First-principles data

Calculations on ScIn2N3 (Cmc21) (-0.5% uniaxial strain along [001]) with LDA yield a calculated band gap of 1.52 eV.
With optB88-vdW, we obtain for NaLiClBr (R3m, #160) (at 0.5 GPa) a calculated band gap of 4.55 eV.
Calculations on Ru2Si (P63/mmc) with PBE yield a calculated band gap of 0.00 eV.
Calculations on Ti₃Fe₆Sn₂C (P-3m1, #164) with revPBE yield a calculated band gap of 0.00 eV.
With PBE, we obtain for Li6CdZn (R-3m) (-3.6% biaxial strain in the (0001) plane) a calculated band gap of 0.00 eV.
Calculations on MgSiN2 (P3m1) (at 3 GPa) with PBE yield a calculated band gap of 1.56 eV. As measured, MgSiN2 (wurtzite-type superstructure, orthorhombic, Pna21) at ambient pressure has a band gap of 5.6 eV (powder, X-ray absorption and emission spectroscopy).
With LDA, we obtain for CrPI (P-6m2, #187) a calculated band gap of 0.00 eV.
Calculations on Co₂HfWO₈ (Amm2, #38) with HSE06 (remark: not the ground state) yield a calculated band gap of 2.78 eV.